compound  space group  system  measured  method  remark  result
monoclinic Al₃Ga₂InP₆  Pm  +0.5% biaxial strain in the (010) plane  -  HSE06@PBE  -  theoretical lowest direct band-gap energy E_dir 2.178 eV
orthorhombic SiSe₂ (silicon(IV) selenide)  Ibam  -1.2% uniaxial strain along [001]  unstrained SiSe2 (Ibam): volume = 28.28 Å³/atom (diffraction)  PBE+D3(BJ)  -  volume per atom 26.6 Å^3/atom
trigonal Al₃Ga₃N₅P  P3m1  -  -  DFT-r2SCAN  -  D(E) averaged from about 0.4 eV below to about 0.4 eV above EF 0.034 states/eV per atom
cotunnite hafnium dioxide  Pnma  -2.25% biaxial strain in the (100) plane  unstrained HfO2 (phase not stated): smallest direct gap = 5.9 eV  HSE06@PBE  -  theoretical lowest direct band-gap energy E_dir 4.878 eV
rhombohedral Ta₂NaLiO₆  R3  -  -  DFT-PBE  -  orientationally averaged effective hole mass (harmonic average) 2.708 mₑ
TiMo  Cmmm  -  -  MACE-MPA-0 (machine-learned potential)  -  lowest Γ-point phonon frequency excluding acoustic modes (imaginary reported as negative) 168.6 cm⁻¹
MgMnFe4O8  F-43m  -  -  PBE+U  -  magnetic moment per atom 1.07 Bohr magnetons per atom
wurtzite AlN  P63mc  on the lattice of GaN  -  DFT-r2SCAN  -  average nearest-neighbor distance 1.942 Å; average Al-site bond length (4 nearest neighbors) 1.948 Å
MgCl₂ (magnesium dichloride)  -  2D form  -  HSEsol  -  theoretical lowest direct band-gap energy E_dir 7.437 eV
orthorhombic ZnCaF₄  Cmmm  -  ZnCaF4 (I41/a): volume = 13.00 Å³/atom (diffraction)  SevenNet-l3i5 (machine-learned potential)  -  volume per atom 14.2 Å^3/atom
simple cubic elemental tin  -  -  Sn (I41/amd): shear modulus = 20 GPa, Young's modulus = 55 GPa (298 K), Poisson's ratio = 0.342  DFT (LDA)  -  shear modulus (VRH average) 16.07 GPa; Young's modulus (Voigt–Reuss–Hill average) 44.05 GPa; single-crystal elastic constant C11 130.6 GPa; single-crystal elastic constant C12 19.72 GPa; single-crystal elastic constant C44 4.58 GPa; Voigt-Reuss-Hill Poisson ratio ν_VRH 0.370
GeSiCSn  P3m1  at 16 GPa  -  DFT-PBEsol  -  lattice constant a 3.467 Å; length of lattice vector c 18.33 Å; ρ 6.042 g/cc; average nearest-neighbor distance 2.057 Å; distance from silicon to the closest atom in its first coordination shell 1.826 Å; d_max from Si to its first coordination shell 1.849 Å
tetragonal TiHfSr₂O₆  P4/mmm  -  -  DFT-PBE  -  volume per atom 13.3 Å^3/atom
trigonal Al₂B₄N₅P  P3m1  -  -  r²SCAN+D3(BJ)  -  orientationally averaged effective hole mass (harmonic average) 0.230 mₑ
cubic AlPtTa₆  Pm3̄  on the lattice of Mo6PtAl  -  DFT-PBE  doubtful  D(E) averaged from about 0.2 eV below to about 0.2 eV above EF 1.167 states/eV per atom
hexagonal K₃Mo₂Cl₉ (potassium nonachlorodimolybdate(III))  P6₃/mmc  +3.6% biaxial strain in the (0001) plane, other dimensions held  -  DFT-PBE  -  average nearest-neighbor distance 2.642 Å; distance from potassium to the closest atom in its first coordination shell 3.306 Å; d_max from K to its first coordination shell 4.078 Å
orthorhombic InY₂N₃  Immm  -  -  PET-OMAD-S (machine-learned potential)  -  shear modulus (VRH average) 92.32 GPa; Young's modulus (Voigt–Reuss–Hill average) 232.6 GPa; Voigt-Reuss-Hill Poisson ratio ν_VRH 0.260; aggregate compressional wave velocity VP 6.499 km/s; shear sound speed (polycrystalline) 3.702 km/s; Debye temperature from elastic constants 511.4 K
TaMo3S8  Imm2  +1% uniaxial strain along [010], other dimensions held  -  r²SCAN+rVV10  -  theoretical band gap Eg 0.00 eV
hexagonal Mn₂P (dimanganese phosphide)  P6̄2m  spins ferromagnetic  Mn2P (P-62m): volume = 12.26 Å³/atom (diffraction)  DFT-PBE  -  volume per atom 11.6 Å^3/atom
cubic LaH₂ (lanthanum dihydride)  Fm3̄m  on the lattice of LuH2  -  DFT-PBEsol  -  D(E) averaged from about 0.2 eV below to about 0.2 eV above EF 0.219 states/eV per atom; Fermi-surface average of vF 7.271 10⁵ m/s
cubic Ga₄C  Pm3̄m  -  -  DFT (LDA)  -  volume per atom 15.2 Å^3/atom
rhombohedral MnS (manganese monosulfide)  R3̄m  -  -  PBE+rVV10L+U  -  magnetic moment per atom 0.00 Bohr magnetons per atom
AlMo₂C MAX phase  -  at 3 GPa  -  revPBE+SOC  -  theoretical band gap Eg 0.00 eV
rock salt cerium monosulfide  -  -  volume = 24.11 Å³/atom (diffraction)  DFT-r2SCAN  -  volume per atom 23.0 Å^3/atom